Within hybrid DFT (HSE06), Cu2GeO3 (space group Cc) is found to have a theoretical Eg^dir of 1.70 eV.
a Cd2TeSe(110) slab (space group I-42d) was studied in DFT (r2SCAN), where its ionization energy equals 5.74 eV.
NaAgO (sodium silver oxide) (space group I4/mmm) was studied in hybrid DFT (HSE06), where its magnetization M equals 0.00 μ_B/atom.
Within hybrid DFT (HSE06), YBiO3 (space group R3c) is found to have a theoretical Eg^dir of 4.52 eV and a theoretical band-gap energy (incl. SOC) of 3.85 eV. In the lab, YBiO3 (defective fluorite-type cubic, Fm-3m) shows a smallest direct gap of 3.6 eV (film, spectroscopic ellipsometry and optical transmission).
MgCd2Se2S (space group Cmc21) was studied in DFT (r2SCAN), where its atomic volume equals 26.7 Å³/atom.
intermetallic CaMgAl (space group Imma) was studied in r2SCAN+rVV10, where its atomic volume equals 24.1 Å³/atom.
Sr6P3N (space group P2_1/c) was studied in an optimally tuned hybrid (PBE-based), where its tuned short-range Hartree–Fock exchange fraction equals 24.3 % and its spread of the Wannier function used for tuning equals 3.36 Å².
Within r2SCAN+rVV10, a Na6MgTi3Si2O24P4(110) slab (space group P1) (remark: may be polar) is found to have an E_surf of 0.95 J/m2.
Zr2SnO5 (zirconium tin oxide) (space group Pmmn) was studied in G0W0@r2SCAN (with r2SCAN's spin-orbit coupling added), where its theoretical lowest direct G₀W₀ quasiparticle gap including SOC equals 4.05 eV and its theoretical direct QP gap minus fundamental QP gap (G_0W_0, SOC included) equals 0.14 eV.
Within DFT (r2SCAN), the (131) facet of Ta5NbC6 (tantalum niobium carbide) (space group C2/m) is found to have a work function of 3.57 eV.
Ca6K2Si4O15 (space group P2/c) was studied in DFT (r2SCAN), where its formation energy from the elements equals -3.16 eV atom⁻¹.
Within r2SCAN+rVV10, CuIn3P2Te2 (space group P-4m2) is found to have a magnetization M of 0.00 μ_B/atom.
K2NiF4-type dicalcium germanate (space group I4/mmm) was studied in r2SCAN+rVV10, where its magnetization M equals 0.00 μ_B/atom.
Within DFT (r2SCAN), the (210) facet of La8InAl7O24 (lanthanum indium aluminum oxide) (space group Pm-3m) (remark: may be polar) is found to have an E_surf of 1.73 J/m2.
Within DFT (r2SCAN), CsSrP (cesium strontium phosphide) (space group P4/nmm) is found to have a shear modulus μ of 9 GPa and a Young's modulus E of 24 GPa.
Within r2SCAN+rVV10, intermetallic La3Cu11 (space group Immm) is found to have an atomic volume of 16.6 Å³/atom.